Q: What does GGA-PBE give for ScNbMo2Fe2 [Imm2]?
A: The E_form is 0.0 eV per atom.

Q: What does RPBE+D3 give for In2SeS [P3m1]?
A: The calculated E_g^dir is 0.618 eV.

Task: estimate the GGA-PBEsol result for CrMoO6 [P4/mmm].
Answer: electronic DOS in a window of about ±0.2 eV centered on the Fermi energy 0.476 states/eV per atom

Task: estimate the GGA-PBEsol result for SnTiO3 [Amm2] (remark: without LO-TO splitting).
Answer: highest Γ-point phonon frequency 621 cm^-1
Experimentally, SnTiO3 (R-3) has a highest zone-centre phonon of 706 cm⁻¹ (powder, 300 K, Raman).

Q: What does GGA-PBEsol give for ZrNbCN [P4/mmm] (-1.5% uniaxial strain along [001]) (remark: without LO-TO splitting)?
A: The highest Γ-point phonon frequency is 593 cm^-1.

Task: estimate the GGA-PBE result for EuGa2S2Se2 [Pm] (ε_biax = +1.5% in the (001) plane).
Answer: lattice parameter a 6.209 Å, unit-cell edge length b 10.86 Å, cell length c 6.199 Å, density 4.711 g/cm3, average nearest-neighbour interatomic distance 2.471 Å and shortest Se nearest-neighbour distance 2.419 Å

Q: What does r²SCAN give for CdZn2Ga2O6 [R3m] (cell parameters taken from CdZn2In2O6)?
A: The electron band mass is 0.15 m₀.

Q: What does GGA-PBE give for Hf4Mo3C3N4 [I4mm]?
A: The density is 11.39 g/cm3, the average nearest-neighbour interatomic distance is 2.169 Å, the lattice parameter a is 3.194 Å, the cell length c is 31.25 Å and the average distance from the Mo site to its 6 nearest neighbors is 2.247 Å.

Task: estimate the GFN1-xTB (tight binding) result for HfTi4V2N7 [R3m] (ε_biax = -2.25% in the (0001) plane) (remark: doubtful: it relaxed to a cell whose proportions differ from the given one's by over 8%).
Answer: volume per atom 8 Å³ per atom

Q: What does DFT-LDA give for tungsten trisulfide [P4/nmm]?
A: The volume per atom is 27 Å³ per atom.

Task: estimate the SevenNet-l3i5 (machine-learned potential) result for Ge2OF5 [C2/m] (remark: without LO-TO splitting).
Answer: highest Γ-point phonon frequency 733 cm^-1

Q: What does SevenNet-0 (machine-learned potential) give for HfTaCrN3 [Imm2]?
A: The E_form is -1.1 eV per atom.

Q: What does SevenNet-0 (machine-learned potential) give for ZrTe2 [P-3m1]?
A: The volume per atom is 30 Å³ per atom.

Q: What does r2SCAN+D3(BJ) give for ordered Sn0.5Ge0.25Si0.25O2 [P2/m] (ε_biax = -3% in the (001) plane)?
A: The volume per atom is 10 Å³ per atom.

Task: estimate the GGA-PBE result for HfTa4NbC6 [P3m1] (uniaxially strained by -1.2% along [11-20]).
Answer: electronic DOS in a window of about ±0.4 eV centered on the Fermi energy 0.296 states/eV per atom

Q: What does GGA-PBEsol give for ReAg2Cl6 [R-3] (remark: not the ground state)?
A: The total magnetic moment per atom is 0.3 μ_B/atom.

Q: What does GGA-PBE give for MgAg2In [Fm-3m] (cell parameters taken from MgAg2Cd)?
A: The bulk modulus B is 77 GPa.

Q: What does GGA-PBEsol give for PbSiN2 [P-6m2]?
A: The calculated bandgap is 0.0 eV.

Task: estimate the GGA-PBE result for M-type lutetium tantalate [C2/c].
Answer: E − E(Pc) -19.77 meV atom⁻¹

Q: What does GGA-PBEsol give for MoRuSi [F-43m]?
A: The density is 7.850 g/cm3, the average nearest-neighbour interatomic distance is 2.491 Å, the lattice parameter a is 5.754 Å and the average distance from the Ru site to its 8 nearest neighbors is 2.491 Å.

Task: estimate the RPBE result for titanium orthosilicate [Cmmm].
Answer: harmonic average of the effective mass of holes over crystal directions 2.016 m₀

Task: estimate the GW (G0W0 from PBE) result for beryllium carbide [Fm-3m].
Answer: calculated bandgap 2.0 eV

Task: estimate the revPBE result for ordered PbS0.5Se0.5 [R-3m] (remark: without LO-TO splitting).
Answer: highest Γ-point phonon frequency 179 cm^-1

Q: What does r²SCAN give for YTaS4 [C2/c]?
A: The density is 5.074 g/cm3, the average nearest-neighbour interatomic distance is 2.431 Å, the lattice parameter a is 7.894 Å, the unit-cell edge length b is 13.51 Å, the cell length c is 6.105 Å and the lattice angle β of the conventional cell is 126.8 °.

Q: What does GGA-PBE give for K2TaBiO6 [P4mm] (cell parameters taken from K2TaNbO6)?
A: The average nearest-neighbour interatomic distance is 2.162 Å and the average distance from the Bi site to its 6 nearest neighbors is 2.050 Å.

Q: What does GGA-PBE give for RuO2 [P42/mnm]?
A: The electronic DOS in a window of about ±0.2 eV centered on the Fermi energy is 0.549 states/eV per atom.

Task: estimate the WC result for ordered Hf0.5Ti0.5B2 [P6/mmm] (uniaxially strained by +2.4% along [0001]).
Answer: volume per atom 9 Å³ per atom

Task: estimate the GFN1-xTB (tight binding) result for GeSi2N4 [P21/m] (ε_biax = +0.5% in the (010) plane).
Answer: harmonic average of the effective mass of holes over crystal directions 2.099 m₀, strain energy 0.657 meV atom⁻¹ and half-trace of the in-plane stress tensor (compression negative) 1.761 GPa

Q: What does DFT-LDA give for germanium selenide [P63mc]?
A: The volume per atom is 26 Å³ per atom.
Measurements on GeSe (Pnma) find a volume of 22.57 Å³/atom (diffraction).

Task: estimate the GGA-PBE result for CoIr2NiSi4 [Pm] (pressurized to 12 GPa).
Answer: volume per atom 12 Å³ per atom

Task: estimate the GGA-PBE result for B3Al2As5 [C2].
Answer: lowest optical phonon frequency at Γ (imaginary shown as negative) 135.2 cm^-1, ε_∞ (isotropic average) 11.10 and long-wavelength refractive index n_∞ averaged over polarisation directions 3.332

Q: What does GGA-PBEsol give for Cs2BiSbO4 [P1]?
A: The electron band mass is 0.92 m₀.